| compound | space group | system | lab value | method | remark | result |
|---|---|---|---|---|---|---|
| Sn2BiKO6 | P4/mmm | - | - | DFT-r2SCAN | - | theoretical band gap 2.41 eV |
| LuCs3Cl3Br3 | R3m | at 1 GPa | - | DFT-r2SCAN | - | theoretical band gap 5.21 eV |
| Pb2BiNbO6 | Pmm2 | - | - | MACE-MPA-0 (machine-learned potential) | - | ΔHf -1.77 eV/atom |
| SiGe | P3m1 | - | - | DFT-PBEsol | - | mean atomic volume 21.5 A^3/atom |
| Mn2BiTiO6 | R3 | - | - | DFT-PBEsol | - | ΔHf -1.92 eV/atom |
| Ru2NbTi | P4/mmm | - | - | MACE-MPA-0 (machine-learned potential) | without LO-TO splitting | maximum zone-center phonon frequency (no LO-TO splitting) 234 cm⁻¹ |
| AlSb | - | +1% biaxial strain in the (001) plane | unstrained AlSb (F-43m): highest zone-centre phonon = 319 cm⁻¹ (infrared reststrahlen reflectivity) | DFT-PBE | without LO-TO splitting | maximum zone-center phonon frequency (no LO-TO splitting) 299 cm⁻¹ |
| TiZr2HfO8 | Pm | +1% uniaxial strain along [001], other dimensions held | - | PET-MAD-S 1.6 (machine-learned potential) | - | E_strained − E_unstrained 0.802 meV atom⁻¹; longitudinal stress in uniaxial tension (+) or compression (−) 1.304 GPa |
| Ni2PtFe | P4mm | - | - | vdW-DF | - | total magnetic moment per atom 1.08 μ_B/atom |
| AlSc2YN4 | R3m | - | - | DFT-PBE | without LO-TO splitting | maximum zone-center phonon frequency (no LO-TO splitting) 652 cm⁻¹ |
| ordered InP0.5As0.5 | P-4m2 | +3% uniaxial strain along [100] | - | MACE-MPA-0 (machine-learned potential) | - | mean atomic volume 28.4 A^3/atom |
| ordered SrIn0.8Al0.2 | P4/mmm | - | - | SevenNet-l3i5 (machine-learned potential) | - | G_VRH 11.41 GPa; VRH-averaged elastic modulus E 30.18 GPa; elastic tensor component C11 34.77 GPa; elastic tensor component C12 24.92 GPa; elastic tensor component C13 25.04 GPa; elastic tensor component C33 35.12 GPa |
| MnCoNi6 | P4/mmm | -0.8% biaxial strain in the (001) plane | - | DFT-PBEsol | - | average DOS within approximately ±0.2 eV of the Fermi level 1.173 states/eV per atom; spin polarization near the Fermi level -60.55 %; highest spin moment of any atom 3.195 Bohr magnetons; E_strained − E_unstrained 1.176 meV atom⁻¹; direction-averaged in-plane stress σip (positive for tension) -2.296 GPa |
| wurtzite MgTe | - | - | volume = 32.42 Å³/atom (diffraction) | DFT-PBEsol | - | mean atomic volume 33.3 A^3/atom |
| PtIrS2Te2 | Cm | +0.75% biaxial strain in the (001) plane | - | PBE+D3(BJ) | - | unit cell dimension a 11.78 Å; lattice parameter b 3.803 Å; unit-cell parameter c 6.546 Å; ρ 9.703 g/cm3; average nearest-neighbor distance 2.500 Å; shortest Te nearest-neighbour distance 2.596 Å |
| BiZn3 | I4/mmm | on the lattice of Zn3Sn | - | DFT-r2SCAN | - | average nearest-neighbor distance 2.918 Å; avg. NN distance at the Bi site (12 neighbors) 2.923 Å |
| Al7Ag2Gd3 | R-3m | - | volume = 19.67 Å³/atom (diffraction) | PBE+U | - | mean atomic volume 19.9 A^3/atom |
| BiIn | R-3m | - | - | LDA (VWN) | doubtful: it includes the strain energy of another functional's geometry | ΔE (vs. F-43m phase) 17.88 meV atom⁻¹ |
| V2Ti3N5 | Immm | - | - | GFN1-xTB (tight binding) | - | mean atomic volume 8.3 A^3/atom |
| BP | F-43m | on the lattice of BAs | BP (F-43m): smallest direct gap = 4.25 eV (film, photo- and electroreflectance) | AM05 | - | theoretical min. direct gap 3.132 eV |
| TaDyO4 | P2/c | +2% biaxial strain in the (010) plane | - | PET-OMat-S (machine-learned potential) | - | E_strained − E_unstrained 9.902 meV atom⁻¹; direction-averaged in-plane stress σip (positive for tension) 6.058 GPa |
| Ti2HfSr3O9 | P4/mmm | - | - | DFT-PBEsol | - | mean atomic volume 12.5 A^3/atom |
| Cu10HfSr | P6/mmm | - | - | SevenNet-l3i5 (machine-learned potential) | - | lowest zone-centre optic mode frequency (negative when imaginary) 44.07 cm⁻¹ |
| Hf2ScKO6 | Amm2 | at 15 GPa | - | MACE-MPA-0 (machine-learned potential) | - | mean atomic volume 12.8 A^3/atom |
| Zn2Fe3Dy | P6/mmm | - | - | DFT-PBE | - | mean atomic volume 15.4 A^3/atom |
| Zn2MgO3 | I-4m2 | -1.2% biaxial strain in the (001) plane | - | DFT-PBEsol | - | unit cell dimension a 3.199 Å; unit-cell parameter c 13.76 Å; ρ 4.790 g/cm3; average nearest-neighbor distance 1.966 Å; shortest Zn nearest-neighbour distance 1.969 Å; d_max from Zn to its first coordination shell 1.972 Å |
| CdPbS2 | R-3m | on the lattice of PbZnS2 | - | DFT-PBEsol | - | elastic tensor component C33 143.9 GPa; elastic tensor component C44 53.46 GPa; VRH Poisson's ratio 0.360; polycrystalline longitudinal sound velocity 4.502 km s⁻¹; S-wave velocity of the polycrystalline material 2.107 km s⁻¹; elastic-constant Debye temperature TD 258.7 K |
| ordered AlP0.5As0.5 | R3m | +0.5% biaxial strain in the (0001) plane | - | GFN1-xTB (tight binding) | - | E_strained − E_unstrained 0.486 meV atom⁻¹; direction-averaged in-plane stress σip (positive for tension) 0.718 GPa |
| InTe | P-6m2 | - | InTe (I4/mcm): band gap = 0.22 eV (polycrystal, optical absorption) | HSE06@PBE | - | theoretical band gap 0.72 eV |
| Ir6ScBaSi4 | P6/mmm | at 12 GPa | - | DFT (LDA) | doubtful | average DOS within approximately ±0.4 eV of the Fermi level 0.324 states/eV per atom |
| Al2GaSb3 | I-4m2 | +0.5% uniaxial strain along [001] | - | MACE-MPA-0 (machine-learned potential) | without LO-TO splitting | maximum zone-center phonon frequency (no LO-TO splitting) 292 cm⁻¹ |
| TiZrSrBaO6 | Pmmm | - | - | DFT-PBEsol | - | mean atomic volume 13.3 A^3/atom |